ordered Ge0.1Sn0.9 (R3m, rhombohedral), +1.5% biaxial strain in the (0001) plane by HSE -> calculated band gap Eg 0.00 eV
Mg2ZnCo2O5 (Imm2, orthorhombic) by HISS -> calculated band gap Eg 3.58 eV
BiSb3S4Se2 (Cm, monoclinic) by GW (G₀W₀@r²SCAN) -> calculated band gap Eg 0.77 eV
LiNbO3-type ZnTiO3 (R3c) by WC -> calculated band gap Eg 2.90 eV [observed: ZnTiO3 (R-3): band gap = 3.1 eV]
PdNiIn2 (Fm-3m) by HSE -> calculated band gap Eg 0.00 eV
Y2CS (R3m, rhombohedral), -1.5% biaxial strain in the (11-20) plane by GLLB-SC -> calculated band gap Eg 1.27 eV
Rh7Ga (Fm-3m, cubic), +1.6% uniaxial strain along [001] by r²SCAN+rVV10+SOC -> calculated band gap Eg 0.00 eV
BaSr2Mg6N6 (P-31m, trigonal) by HSEsol -> calculated band gap Eg 2.57 eV
CdV2O6 (Amm2, orthorhombic), on the lattice of ZnV2O6 by HSE -> calculated band gap Eg 3.42 eV
HfTiN (Cmmm, orthorhombic) by HSE -> calculated band gap Eg 0.00 eV
anticotunnite Li2S by HSE -> calculated band gap Eg 4.94 eV
ordered Cd0.25Zn0.75O (P3m1, trigonal) by HSE -> calculated band gap Eg 1.68 eV [observed: Cd0.25Zn0.75O (alloy, P63mc): band gap = 2.46 eV (film, near-band-edge luminescence)]
Na2MgSnSe4 (I-4, tetragonal) by DD-RSH-CAM -> calculated band gap Eg 3.46 eV
HfZr2TiN4 (Pmmm, orthorhombic) by HSE -> calculated band gap Eg 0.00 eV
ScAuO2 (R-3m), +2% biaxial strain in the (0001) plane by HSE -> calculated band gap Eg 3.10 eV
BaYCuS3 (Cmcm, orthorhombic), +1.12% shear strain between [001] and [010] by r²SCAN -> calculated band gap Eg 1.41 eV
BaAu2Ga2 (I4/mmm) by HSE -> calculated band gap Eg 0.00 eV
K2NiF4-type Ca2SiO4 (I4/mmm), +0.8% uniaxial strain along [110] by r²SCAN+D4 -> calculated band gap Eg 4.96 eV
Au2Ge2BiSb (Pm), +1% uniaxial strain along [001] by GGA-PBEsol -> calculated band gap Eg 0.00 eV
AgRh2Si (P4/mmm) by HSE12s -> calculated band gap Eg 0.00 eV
PbO (Pnma, orthorhombic), at 3 GPa by DFT-LDA -> calculated band gap Eg 1.43 eV [observed: PbO (phase not stated) at ambient pressure: band gap = 2.8 eV]
YClBr2 (C2/m), +2.25% biaxial strain in the (001) plane by HSE06+D3 -> calculated band gap Eg 5.42 eV
TaF4 (I4/mmm, tetragonal) by r²SCAN+rVV10+SOC -> calculated band gap Eg 0.00 eV
InGa3As4 (I-42m), at 3 GPa by HSE -> calculated band gap Eg 1.25 eV [observed: In0.25Ga0.75As (alloy, F-43m): band gap = 1.18 eV (film, strained on GaAs, optical measurement)]
Zr4N3 (Cmmm, orthorhombic) by rMS-RPBEl -> calculated band gap Eg 0.00 eV
Zn3Al3SbAs2Se3 (Cm, monoclinic) by DSH -> calculated band gap Eg 2.19 eV
PbTe2 (I4/mcm) by N12 -> calculated band gap Eg 0.00 eV
NH4At (Imm2, orthorhombic), +1% biaxial strain in the (001) plane by r²SCAN -> calculated band gap Eg 3.41 eV
BaZrO3 (I4/mcm, tetragonal), +1.5% biaxial strain in the (001) plane by r²SCAN-L (remark: doubtful) -> calculated band gap Eg 3.26 eV [observed: unstrained BaZrO3 (cubic perovskite, Pm-3m): band gap = 4.8 eV (powder, UV-visible spectroscopy)]
TiNi6Cd (P4/mmm, tetragonal) by GGA-PBEsol -> calculated band gap Eg 0.00 eV
Ba2CrTaO6 (Fm-3m, cubic) by r²SCAN (remark: not the ground state) -> calculated band gap Eg 2.17 eV
LiAgGa2S4 (I-4, tetragonal) by HSE -> calculated band gap Eg 3.21 eV